Simulation summary

[PBE] CsNiCl3-type caesium cadmium bromide: length of lattice vector a = 7.893 angstrom, c = 6.913 angstrom, density = 4.318 g/cm3, mean nearest-neighbour distance = 3.045 angstrom [experiment: a = 7.681, c = 6.726 Å, density 4.77 g/cm³ (hexagonal)]
[PBE] In2BAlN4 (I-42m, #121): m_e* = 0.14 m0
[PBEsol] Mn6Pt5Co (Pmmm): electronic DOS in a window of about ±0.4 eV centered on the Fermi energy = 0.593 states/eV per atom, spin polarisation near the Fermi level = 1.91 %, largest atomic spin magnetic moment = 3.773 Bohr magnetons
[PBE] ordered Mg0.5Zn0.5O (P3m1, #156), biaxially strained by +2% in the (10-10) plane, cell otherwise fixed: static dielectric constant ε_0 = 8.5
[LDA+U] MnO2 (P42nm): net spin moment = 0.00 μB per atom
[HSE06@PBE] KTO (Pm-3m, #221): theoretical band gap = 3.95 eV [experiment: band gap 3.4 eV]
[PBE+D3] Mg2SnGeO6 (R3) (remark: doubtful: it includes the strain energy of another functional's geometry): formation energy from the elements = -2.17 eV per atom
[PET-OMat-S (machine-learned potential)] MgLuIn3Al3 (P-4m2, #115): compression modulus = 56 GPa
[HSE06@PBE] Y3BAs4 (P3m1, #156), under 8 GPa: theoretical band gap = 0.88 eV
[PBEsol] K3Ta2NbO9 (P4/mmm, #123), sheared by +2.25% between the [100] and [001] axes: theoretical direct gap E_g,dir = 2.166 eV
[PBEsol] Co4HfZrSi4 (C2/m, #12), ε_[100] = +1%, uniaxial: theoretical band gap = 0.00 eV
[PET-OMAD-S+D3(BJ) (machine-learned potential)] K2NiF4-type Ba2ZrO4, ε_[110] = +3%, uniaxial: energy relative to the unstrained structure = 7.107 meV/atom, uniaxial stress (+ tensile, − compressive) = 4.561 GPa